Calculated properties

compound & symmetry & theory & average volume per atom [Å3/atom] & lab value \\
\hline
Mn4O5(OH)3 & Cm & r2SCAN+U & 8.7 & - \\
Pd2O(SO4) & Cmce & r2SCAN+rVV10 & 14.4 & - \\
Mn5Al2Si3 & P4/nmm & r2SCAN & 13.4 & - \\
CsV2F6 & Imma & r2SCAN+U & 16.1 & - \\
VMnRu2 & Fm-3m & r2SCAN & 13.4 & - \\
Fe6Sn & R-3m & r2SCAN & 12.9 & - \\
CoMnBO5 & P-1 & r2SCAN+U & 8.4 & - \\
SrCuO2 & P4_2/mmc & HSE06 & 13.7 & - \\
Na6Li2Co5MnW6O28 & Cm & r2SCAN+U & 13.4 & - \\
LaHf3As4 & P6_3/mmc & r2SCAN+rVV10 & 21.7 & - \\
TiIrO4 & P2_1/c & r2SCAN & 10.5 & - \\
NaHg4SbTe3 & I-4c2 & r2SCAN+rVV10 & 29.6 & - \\
InGe3N5 & P-6m2 & r2SCAN & 11.6 & - \\
BaSO4 & Cmcm & r2SCAN & 16.4 & BaSO4 (Pnma): volume = 14.44 Å³/atom (diffraction) \\
Fe6Pd2N & Fm-3m & r2SCAN & 12.1 & - \\
Cu2O(SO4) (copper(II) oxysulfate) & Fddd & HSE06 & 11.2 & Cu2O(SO4) (C2/m): volume = 11.94 Å³/atom (diffraction) \\
PdB3 & P-1 & r2SCAN & 9.3 & - \\
Nb4Fe5Ge3 & Amm2 & r2SCAN & 14.1 & - \\
CaFe8As24 & Pm-3 & r2SCAN & 17.4 & - \\
YW4B & Cm & r2SCAN & 16.2 & - \\
CmPS3 & P2_1/m & r2SCAN & 20.7 & - \\
LiCo2Ga & I4/mmm & r2SCAN & 11.7 & - \\
BaLa5Ir3 & C2/m & r2SCAN & 35.2 & - \\
Ni3GaAs3 & Pm & r2SCAN+rVV10 & 15.1 & - \\